| Crystal | Symmetry | System | Method | Remark | Result | measured |
|---|---|---|---|---|---|---|
| TiMoC | P3m1 | (11-20) surface, 6.0 Å film | PBEsol | - | surface energy 3.36 J/m2 | - |
| SnSi2Ge3(100) surface | Pmn2_1, #31 | H-terminated 6.2 Å slab | PBE | - | surface energy γ relative to the bulk crystal and gas-phase H2 0.250 J/m2 | - |
| In5CuSe8 | F-43m, #216 | - | r2SCAN | doubtful: the average over energy may be far from the value at the Fermi level itself, and can even change the other way | DOS within ~0.4 eV of EF 0.277 states/eV per atom | - |
| Ir3Pa | P4/mmm, #123 | Ag on the Ir site (AgIr) (site 2 of 2), biaxial ε∥ = +2.4% on (001), doping level 1/24 | PET-OMat-S (machine-learned potential) | - | substitution energy 1.46 eV | - |
| α-Al2O3 | R-3c | (0001) surface, 8.7 Å film | PBEsol | - | valence band maximum below the vacuum level 6.65 eV | - |
| alpha-GeSe | Pnma, #62 | nanosheet, 1-layer-thick film | HSE06 | - | theoretical band gap 1.59 eV | GeSe (Pnma): band gap = 1.26 eV (nanostructure, 4 layers, diffuse reflectance) |
| ordered In0.2Ga0.4Al0.4Sb0.2As0.8 | Cm, #8 | - | LDA | - | formation enthalpy -0.31 eV/atom | - |
| hexagonal-diamond Ge(11-20) surface | P6_3/mmc, #194 | H-terminated 12.0 Å slab | HSE06 | - | valence band maximum below the vacuum level 4.74 eV | - |
| ordered Sn0.75Ge0.25O2 | P2/m, #10 | - | WC | doubtful: it includes the strain energy of another functional's geometry | formation enthalpy -1.72 eV/atom | - |
| ordered PtS0.5Se1.5(010) surface | Cm, #8 | 3.7 Å thick | PBEsol | - | surface energy 0.68 J/m2 | - |
| Hf2ZrNbO8 | C222 | - | PBE | - | lattice parameter along the a axis 5.679 angstrom; cell parameter along the b axis 10.47 angstrom; cell parameter along the c axis 5.677 angstrom; ρ 6.583 g cm⁻³; average distance from each atom to its closest neighbor 2.054 angstrom; mean nearest-neighbour (NN) distance of hafnium for a coordination number of 6 2.089 angstrom | - |
| ordered Sc0.5In0.25Al0.25N | Pmm2, #25 | neutral vacant In site (VIn), supercell size: 32 atoms | PBEsol | doubtful: the moment doesn't fit the electron count, so bands are partly filled on this k-mesh | net μ_spin per cell 1.825 μ_B; maximum spin magnetic moment on a single atom 0.186 μ_B | - |